Ag₂Si₂Sr [#139], (001) biaxial strain, ε = +1% / DFT-PBEsol / a-axis length: 4.384 angstrom / c-axis length: 10.28 angstrom / D_calc: 6.045 g/cm³ / mean nearest-neighbor separation: 2.638 angstrom / d_min(Ag–first shell): 2.601 angstrom / longest center-to-vertex distance in the Ag coordination polyhedron: 2.601 angstrom; vs experiment: unstrained Ag2Si2Sr (I4/mmm): a = 4.38, c = 10.48 Å; unstrained Ag2Si2Sr (ThCr2Si2 type, I4/mmm): density 5.94 g/cm³ (X-ray density, X-ray diffraction)
SnGeO4 [Pmn21], -2% biaxial strain in the (010) plane / SevenNet-0+D3(BJ) (machine-learned potential) / V/N: 10.8 A^3/atom
ordered Sn₀.₇₅Ge₀.₂₅O₂ [#65], +2% axial strain in the [010] direction / PET-OMAD-S (machine-learned potential) / V/N: 11.6 A^3/atom
OSb₂Te₂, isolated sheet, ε_biax = -0.75% in plane / DFT-PBE / valence band maximum below the vacuum level: 4.58 eV
ordered In₀.₅Ga₀.₅As [#156] / MACE-MPA-0 (machine-learned potential) / V/N: 26.9 A^3/atom
NiW [#25] / DFT-PBEsol / electronic density of states near the Fermi level (within about 0.2 eV): 0.897 states/eV per atom
Si2CGe [R3m], +1.6% biaxial strain in the (0001) plane / GFN1-xTB (tight binding) / V/N: 17.0 A^3/atom
ordered Si₀.₅Ge₀.₅O₂ [#4], (001) biaxial strain, ε = -1.5% / DFT-HSE06 / theoretical band gap: 6.22 eV